DFT results

Compound  Symmetry  System  experiment  Functional  V/N [Å³/atom]
RbNiHfF7  Cmcm  -  -  PBE+U  14.9
orthorhombic Zn₂PdPt  Pmmm  -  -  PET-OMAD-S (machine-learned potential)  13.8
Sc4InBN6  P3m1  -  -  DFT-r2SCAN  13.4
rhombohedral HfSi₄C₃Ge₂  R3m  -  -  rev-vdW-DF2  14.6
rhombohedral CoRuSi₄  R3̄m  pressurized to 4 GPa  -  SevenNet-l3i5 (machine-learned potential)  13.4
zinc-blende HgSe  F-43m  +1.2% biaxial strain in the (111) plane  unstrained HgSe (F-43m): volume = 27.98 Å³/atom (diffraction)  DFT-r2SCAN  29.9
monoclinic W₃NbSi₈  C2/m  -  -  MACE-MPA-0 (machine-learned potential)  13.7
cubic NiTlCs₂F₆  Fm3̄m  pressurized to 10 GPa  -  DFT (LDA)  14.7
rhombohedral Al₂LuLaO₆  R32  pressurized to 8 GPa  -  DFT-PBE  10.3
wurtzite CdS  P6₃mc  (112̄0) biaxial strain, ε = -2.4%  unstrained CdS (P63mc): volume = 25.12 Å³/atom (diffraction)  DFT (LDA)  23.3
orthorhombic SnHfO₄  Cmmm  (001) biaxial strain, ε = +3%  -  PET-OMAD-S (machine-learned potential)  12.8
tetragonal Pb₂TeS  P4/mmm  -  -  PET-OMAD-S (machine-learned potential)  30.0
cubic perovskite ZnKF₃  -  -  volume = 13.29 Å³/atom (diffraction)  MACE-MPA-0 (machine-learned potential)  14.2
Hf3SnO8  C2/m  -  -  SevenNet-l3i5 (machine-learned potential)  12.7
sinoite (Si₂N₂O)  -  (001) biaxial strain, ε = -4.5%  unstrained Si2N2O (Cmc21): volume = 11.82 Å³/atom (diffraction)  PET-MAD-S 1.6 (machine-learned potential)  10.9
rhombohedral Tl₂Cs₂Br₃F₃  R3m  -  -  DFT (LDA)  27.0
monoclinic Al₈As₇Sb  Pm  -2.4% uniaxial strain parallel to [010]  -  MACE-MPA-0 (machine-learned potential)  23.9
cubic ZnSO₄  F4̄3m  -  ZnSO4 (Pnma): volume = 11.48 Å³/atom (diffraction)  WC  20.1
L11 CuNi  -  -  -  LAK  11.5
Ge2HfNbO6  I4mm  at 6 GPa  -  DFT-PBEsol  12.7
monoclinic PtVS₂Se₂  C2/m  +3% uniaxial strain parallel to [001]  -  PBE+D3(BJ)  18.9
cubic NiAl₃N  Pm3̄m  -  -  SevenNet-l3i5 (machine-learned potential)  11.9
tetragonal AuLi₃I₄  I4/mmm  -  -  DFT-PBE  28.0
MoCo8Ni  P3m1  -  -  PET-OMat-S (machine-learned potential)  11.4
orthorhombic NiMnF₄  Cmmm  -  -  PET-OMat-S (machine-learned potential)  12.6
trigonal AlTi₃N₄  P3m1  -  -  DFT-PBEsol  11.5
cubic SnRb₂I₆  Fm3̄m  -  volume = 43.36 Å³/atom (diffraction)  DFT-PBE  46.6
trigonal MoW₃S₄Se₄  P3m1  (0001) biaxial strain, ε = -1%  -  GFN1-xTB (tight binding)  17.7
triclinic Ga₃In₂AsN₄  P1  +0.8% uniaxial strain parallel to [001]  -  DFT-PBEsol  14.8
AlB2-type TaB2  P6/mmm  -0.75% biaxial strain in the (0001) plane  unstrained TaB2 (P6/mmm): volume = 8.81 Å³/atom (diffraction)  DFT (LDA)  8.8
trigonal Cd₃Se₂Te  P3m1  (0001) biaxial strain, ε = +3%  -  PBEsol+D3(BJ)  29.8
Cd2ZnS2Se  Imm2  -  -  DFT (LDA)  23.4